DFT results

Task: estimate the r2SCAN result for LiAgAsCl<sub>6</sub> (space group C2, No. 5).
Answer: volume 26.0 Å³ per atom

Task: estimate the r²SCAN+rVV10 result for ordered RuAl<sub>0.5</sub>Ga<sub>0.5</sub> (space group P4/mmm, No. 123).
Answer: volume 13.3 Å³ per atom

Q: What does r2SCAN give for CrN2 (space group P63/mmc)?
A: The volume is 7.8 Å³ per atom.

Q: What does SevenNet-l3i5 (machine-learned potential) give for KNa2POS3 (space group Cm) (at 1.5 GPa)?
A: The volume is 21.3 Å³ per atom.

Q: What does r2SCAN give for ZrMoN (space group P4/nmm, No. 129) (at 8 GPa)?
A: The volume is 13.1 Å³ per atom.

Q: What does MACE-MPA-0 (machine-learned potential) give for LuScTe (space group P4/nmm, No. 129)?
A: The volume is 24.2 Å³ per atom.

Task: estimate the BEEF-vdW result for BaHfV2O8 (space group P-3m1) (+1% biaxial strain in the (10-10) plane).
Answer: volume 17.4 Å³ per atom

Q: What does PBE0+SOC give for RbIn<sub>4</sub>I<sub>5</sub> (space group I4/m, No. 87) (+0.75% biaxial strain in the (001) plane)?
A: The volume is 45.6 Å³ per atom.

Task: estimate the HSE06 result for chalcopyrite cadmium tin arsenide.
Answer: volume 28.3 Å³ per atom

Task: estimate the PBEsol result for Zn2STe (space group R3m) (+1% biaxial strain in the (10-10) plane).
Answer: volume 23.7 Å³ per atom

Task: estimate the r2SCAN result for BaHfSbP (space group Cm, No. 8).
Answer: volume 28.4 Å³ per atom

Q: What does r2SCAN give for Pd<sub>5</sub>Ag<sub>3</sub> (space group Cmmm, No. 65)?
A: The volume is 15.7 Å³ per atom.

Q: What does PBEsol give for ordered Mg<sub>0.75</sub>Zn<sub>0.25</sub>O (space group C2/m, No. 12) (+0.8% biaxial strain in the (010) plane)?
A: The volume is 9.6 Å³ per atom.

Q: What does r2SCAN give for CaIn<sub>2</sub>Si<sub>2</sub> (space group P-3m1, No. 164)?
A: The volume is 24.4 Å³ per atom.

Task: estimate the r2SCAN result for Cu<sub>5</sub>Ga (space group Cmmm, No. 65).
Answer: volume 11.9 Å³ per atom

Task: estimate the MACE-MPA-0 (machine-learned potential) result for wurtzite boron phosphide (space group P6<sub>3</sub>mc, No. 186) (-2.4% uniaxial strain along [0001]).
Answer: volume 11.6 Å³ per atom
As measured, unstrained BP (F-43m) has a volume of 11.68 Å³/atom (diffraction).

Task: estimate the rMS-RPBEl result for ZrTaGa (space group Imma, No. 74).
Answer: volume 18.7 Å³ per atom

Q: What does HISS give for TaPd<sub>6</sub>Sn (space group P4/mmm, No. 123)?
A: The volume is 15.5 Å³ per atom.

Task: estimate the PET-MAD-S 1.6 (machine-learned potential) result for La2Ti4PdRh3 (space group Amm2).
Answer: volume 20.2 Å³ per atom

Q: What does PBEsol give for Ga<sub>4</sub>NAs<sub>2</sub>Bi (space group I-42m, No. 121)?
A: The volume is 20.8 Å³ per atom.

Q: What does r2SCAN give for ordered ScRhTe<sub>0.25</sub>S<sub>0.75</sub> (space group P-43m, No. 215)?
A: The volume is 18.1 Å³ per atom.

Task: estimate the spline MEAM (force field) result for α-titanium (space group P6<sub>3</sub>/mmc, No. 194).
Answer: volume 17.4 Å³ per atom
Measurements on it find a volume of 17.64 Å³/atom (diffraction).

Task: estimate the PBEsol result for Pt<sub>2</sub>Cu<sub>5</sub>Ni (space group I4/mmm, No. 139) (-1% biaxial strain in the (100) plane).
Answer: volume 12.1 Å³ per atom

Task: estimate the PBEsol result for Ta<sub>3</sub>TiN<sub>2</sub> (space group P3m1, No. 156).
Answer: volume 12.9 Å³ per atom

Task: estimate the OFR2 result for ReMn<sub>2</sub>Ga (space group Fm-3m, No. 225).
Answer: volume 12.1 Å³ per atom

Q: What does rVV10 give for BiAsTe2S (space group P2/m)?
A: The volume is 30.1 Å³ per atom.

Q: What does PBEsol give for ordered Ba<sub>0.5</sub>Ca<sub>0.5</sub>NiRuGe<sub>2</sub> (space group C222, No. 21)?
A: The volume is 18.2 Å³ per atom.

Task: estimate the SG4 result for La2AgCu (space group Amm2).
Answer: volume 25.6 Å³ per atom

Q: What does r2SCAN give for BeCd<sub>2</sub>Te<sub>3</sub> (space group P3m1, No. 156) (+1.2% biaxial strain in the (0001) plane)?
A: The volume is 31.4 Å³ per atom.

Task: estimate the HSE06+D3 result for CClF<sub>3</sub> (chlorotrifluoromethane) (space group Cmc2<sub>1</sub>, No. 36) (at 8 GPa).
Answer: volume 11.8 Å³ per atom

Q: What does vdW-DF-C09 give for NaInSeTe (space group R3m, No. 160)?
A: The volume is 34.8 Å³ per atom.

Q: What does r2SCAN give for ZnSe (zinc selenide) (at 2 GPa)?
A: The volume is 22.1 Å³ per atom.
In the lab, ZnSe (F-43m) at ambient pressure shows a volume of 22.55 Å³/atom (diffraction).